[HSE06] ordered ScP₀.₅Sb₀.₅ (P6₃/mmc, no. 194): density of states within about 0.2 eV of the Fermi level = 0.171 states/eV per atom, shear modulus (Hill average) = 52.89 GPa, Young's modulus (Hill average) = 131.7 GPa, elastic constant C11 = 135.4 GPa, elastic constant C12 = 48.38 GPa, elastic constant C13 = 64.16 GPa
[HSE06] SrZnF₄ (I4₁/a, no. 88), +0.5% biaxial strain in the (100) plane: calculated smallest direct gap = 7.557 eV, median energy of the optical transitions = 16.23 eV
[r2SCAN+rVV10] alpha-stannous selenide, +1.5% uniaxial strain along [001], other dimensions held: electron effective mass = 0.24 m_e
[optB88-vdW] Fe2TeS6 (P42/mnm): magnetic moment = 0.5 μB/atom
[rev-vdW-DF2] Ta₃MoSe₈ (Imm2, no. 44), +1% uniaxial strain along [100]: calculated band gap = 0.0 eV
[SevenNet-l3i5 (machine-learned potential)] BaCuPS₄ (I-4, no. 82): shear modulus (Hill average) = 6.47 GPa, Young's modulus (Hill average) = 18.20 GPa, elastic constant C11 = 59.05 GPa, elastic constant C12 = 35.14 GPa, elastic constant C13 = 29.13 GPa, elastic constant C33 = 27.37 GPa
[r2SCAN] Hf₃VCo₄ (P4/mmm, no. 123), -2% biaxial strain in the (001) plane: calculated band gap = 0.0 eV
[PBEsol+DMFT] Y₃CuSe₆ (P-1, no. 2): largest lasting moment of a d shell in the paramagnet = 0.014 μB, largest instantaneous moment of a d shell = 0.348 μB, mass enhancement of the quasiparticles = 1.001
[r2SCAN] Nb₆FePd (Pm-3, no. 200): volume = 17 Å³/atom
[MACE-MPA-0 (machine-learned potential)] copper (Cu): shear modulus (Hill average) = 45.75 GPa, Young's modulus (Hill average) = 122.9 GPa, elastic constant C11 = 157.6 GPa, elastic constant C12 = 117.4 GPa, elastic constant C44 = 78.57 GPa, Poisson's ratio (Hill average) = 0.343 [observed: shear modulus 48.3 GPa (293 K, isotropic aggregate), Young's modulus 117 GPa (fcc), C11 169 GPa (cubic, 298 K), C12 121 GPa (fcc, single crystal, 298 K), C44 75.4 GPa (cubic, single crystal, 298 K), Poisson's ratio 0.34 (fcc, 293 K)]
[r2SCAN] Y₂InGa₂P₅ (I4mm, no. 107): volume = 20 Å³/atom
[HSE06] Ge2Bi2Te5 (Cm), -0.8% biaxial strain in the (100) plane: longest distance from Bi to its first shell of neighbours = 3.461 Å, strain normal to the (100) plane = 0.389 %
[HSE06] BeHg₃S₄ (P-43m, no. 215), -1.2% biaxial strain in the (001) plane: density = 6.882 g/cm³, mean distance to the nearest neighbour = 2.293 Å, shortest distance from Hg to its first shell of neighbours = 2.548 Å, longest distance from Hg to its first shell of neighbours = 2.556 Å, strain normal to the (001) plane = 1.530 %
[r2SCAN+D3(BJ)] ScSeF (Pmmn) (remark: doubtful): hole mass (harmonic mean over directions) = 0.476 m_e
[optPBE-vdW] MnZn2WO6 (P1), spins up-up-down: calculated band gap = 0.8 eV
[AFQMC] Sr2Te3 (P-1): cohesive energy = 3.578 eV/atom
[LDA] SnSTe (R-3m, no. 166): density of states within about 0.2 eV of the Fermi level = 0.404 states/eV per atom, energy relative to the P2/m structure = 29.71 meV/atom
[r2SCAN+rVV10] cobalt tribromide (CoBr₃) (C2/m, no. 12): volume = 24 Å³/atom
[revTPSS] WMoO₅ (Pmma, no. 51): density of states within about 0.4 eV of the Fermi level = 0.454 states/eV per atom
[HSE06] Na2Mo2O7 (P-1): volume = 14 Å³/atom
[PBEsol] copper cyanide (CuCN) (P6mm, no. 183), +2.4% biaxial strain in the (11-20) plane, other dimensions held (remark: doubtful): electron effective mass = 0.33 m_e
[r2SCAN] Mn4Co8SnPb3 (Pm-3m), +1.6% uniaxial strain along [001], other dimensions held: density of states within about 0.4 eV of the Fermi level = 0.625 states/eV per atom, spin polarisation near the Fermi level = -14.79 %, largest spin moment on one atom = 3.611 μB
[r2SCAN+D3(BJ)] C₁₆H₄Br₄N₄ (P-1, no. 2), +2.4% biaxial strain in the (100) plane (remark: doubtful): hole mass (harmonic mean over directions) = 1.470 m_e
[N12] Ge₂Sn₄Se₅Te (P3m1, no. 156), +3% shear strain between [1-100] and [11-20]: energy relative to the unstrained cell = 2.083 meV/atom, shear stress = 0.832 GPa
[mBJ] InGa4Sb5 (Cm): calculated smallest direct gap = 0.598 eV
[PBEsol] brunogeierite (GeFe₂O₄), -3% biaxial strain in the (111) plane: volume = 10 Å³/atom [observed: unstrained GeFe2O4 (Fd-3m): volume 10.63 Å³/atom (diffraction)]
[BEEF-vdW] Ni₄AuSn₅ (P4/mmm, no. 123) (remark: doubtful): density of states within about 0.2 eV of the Fermi level = 0.569 states/eV per atom
[HLE17] TiRuPt₂Si₅ (P3m1, no. 156): density of states within about 0.2 eV of the Fermi level = 0.409 states/eV per atom
[PBEsol] MgNiGaO4 (Imma), +1% biaxial strain in the (100) plane: magnetic moment = 0.1 μB/atom
[r2SCAN+D3(BJ)] YPd₂Al (P6₃/mmc, no. 194), +1% biaxial strain in the (0001) plane: volume = 19 Å³/atom
[PBEsol] IrNi₂Sn (P4/mmm, no. 123): volume = 14 Å³/atom
[r2SCAN+D3(BJ)] C24H12Cl4N4O2S8 (P-1), at 6 GPa: density of states within about 0.4 eV of the Fermi level = 0.065 states/eV per atom